Simulation summary

Sn2TiS4Te2 (space group C2/m) | r2SCAN+D3(BJ) | ΔEf -0.65 eV/atom
FeNi₄Al (space group C2/m, #12) | DFT-PBEsol | isotropic aggregate VP 6.248 km/s | vt (polycrystal) 3.269 km/s | Debye characteristic temperature from elastic data 491.0 K
SnGeIn₄Te₈ (space group C2/m, #12) | DFT-HSE06 (remark: doubtful: the cells may differ in a second way, such as a distortion that only some of them made, so their differences needn't come from the stated change) | theoretical band gap 0.00 eV
Rb2ZrCl4Br2 (space group C2/m), (010) surface, 3.6 Å film | HSEsol | IP 7.63 eV
SrAg6Sn2 (space group P4/mmm), neutral Sr vacancy, 36-atom cell, from the pure elements | DFT-HSE06 (remark: doubtful: it includes the strain energy of another functional's geometry) | formation energy E_f 3.33 eV
MoSCl₃ (space group P1̄, #2), Se_Cl defect (site 2 of 3), sublattice concentration 1/24 | HSE06+D3(BJ) | theoretical largest energy gap near the Fermi level 1.679 eV | theoretical E_LUMO − E_HOMO 1.679 eV | total magnetic moment per cell 7 Bohr magnetons | maximum site-projected spin moment 0.907 Bohr magnetons
ordered IrIn₀.₅Ga₀.₅ (space group P4/mmm, #123) | DFT-PBEsol | bulk modulus K 219 GPa
ScZrP2 (space group R-3m), (11-20) surface, 9.2 Å film | OFR2 (remark: doubtful: it includes the strain energy of another functional's geometry) | surface energy γ 1.66 J m⁻²
Pt₂Sn₃ (space group P6₃/mmc, #194), Rh_Sn defect (6-fold site), 16.7% Rh doping | DFT-r2SCAN | lattice constant a 4.381 Å | unit-cell parameter c 12.48 Å | mean dopant-site bond length (CN = 6) 2.851 Å | per-atom volume change ΔV/V0 -3.980 %
Ba₂Sr₂PbGeS₈ (space group Pm, #6) | DFT (LDA) (remark: doubtful: it includes the strain energy of another functional's geometry) | BaSrGeS₄–BaSrPbS₄ mixing energy (P21/m endmembers as reference) 8.671 meV atom⁻¹
(100) KAgInCl₆ surface (space group C2, #5), thickness t = 10.4 Å | r2SCAN+SOC (remark: doubtful: it includes the strain energy of another functional's geometry) | surface energy γ 0.16 J m⁻²
TaPd2Cu (space group P4/mmm), (110) surface, 8.0 Å film | r2SCAN+SOC | vacuum work function 4.52 eV
ordered InP₀.₄As₀.₆ (space group I4̄m2, #119) | DFT-PBEsol | GH 28.41 GPa | VRH-averaged elastic modulus E 73.56 GPa | C11 103.8 GPa | C12 28.24 GPa | C13 47.22 GPa | C33 83.92 GPa
Ti3FeS6 (space group P-31c), neutral Ti interstitial, 40-atom cell | PBEsol+DMFT | highest long-lived on-site d-electron moment in the paramagnetic (PM) phase 2.969 Bohr magnetons | largest instantaneous d-shell magnetic moment 3.110 Bohr magnetons
La2Rh4AgSn3 (space group C222) | rev-vdW-DF2 | DOS near EF (about ±0.4 eV) 0.593 states/eV per atom
ZrPtSSe₃ (space group Pm, #6), freestanding sheet, N = 2 layers | rVV10 | theoretical direct band gap 0.488 eV
(101̄0) Sc₃NiAl₃Si₂ surface (space group P6̄2m, #189), thickness t = 22.7 Å | PET-OMat-S (machine-learned potential) | surface energy γ 1.35 J m⁻²
La₂CoGe₂ (space group C2/m, #12), neutral V_La defect (11-fold site), periodic cell with 30 atoms | BEEF-vdW | DOS near EF (about ±0.4 eV) 0.861 states/eV per atom
ordered Fe₃Ge₀.₅Si₀.₅ (space group P4/mmm, #123), neutral Cᵢ defect, 32-atom supercell, elemental reference states | DFT (LDA) (remark: doubtful: it includes the strain energy of another functional's geometry) | formation energy E_f -0.52 eV
BaIn₂O₄ (space group P2₁/m, #11) | DFT-HSE06 | theoretical band gap 3.74 eV; vs expt.: BaIn2O4 (monoclinic, P21/c): band gap 2.8 eV (powder, diffuse reflectance)
tritin tetroxide (space group P2₁/c, #14), Ga_Sn defect (3-fold site), sublattice concentration 1/12 | rVV10 | theoretical E_LUMO − E_HOMO 0.204 eV
In2Ga2Se5Te (space group Cm), sheet, 2 layers | HISS | theoretical direct band gap 0.468 eV
Ti₂ZnN MAX phase | HSEsol | DOS near EF (about ±0.4 eV) 0.337 states/eV per atom
C-type yttrium oxide, Na_Y defect (site 1 of 2), sublattice concentration 1/16 | MACE-MPA-0+D3(BJ) (machine-learned potential) | energy of substitution 7.23 eV
Mg₂Zn₃SSe₄ (space group P1, #1) | PET-MAD-S 1.6 (machine-learned potential) | ΔEf -1.13 eV/atom
(110) TiTaMoAl surface (space group P4mm, #99), thickness t = 6.9 Å | GAM (remark: doubtful: it includes the strain energy of another functional's geometry) | surface energy γ 2.86 J m⁻²
(110) Sb₆S₂Te₇ surface (space group C2/m, #12), thickness t = 8.2 Å | HSE12 | IP 5.43 eV
GeC (space group P2/m), neutral O interstitial, 32-atom cell | r2SCAN+D3(BJ) | theoretical E_LUMO − E_HOMO 0.118 eV
(100) LaIrZn surface (space group Pnma, #62), thickness t = 10.6 Å | DFT-r2SCAN | surface energy γ 1.52 J m⁻²
ordered Mg₀.₂₅Cd₀.₇₅S (space group P4̄m2, #115) | DD-RSH-CAM | theoretical largest energy gap near the Fermi level 3.038 eV | theoretical E_LUMO − E_HOMO 3.038 eV
Cu₃Au₂Sn (space group C2, #5) | DFT-PBEsol | ΔEf -0.03 eV/atom
TaRh (space group P4/mmm, #123) | PET-OMAD-S (machine-learned potential) (remark: without LO-TO splitting) | highest phonon wavenumber at q = 0 (without LO–TO splitting) 193 cm^-1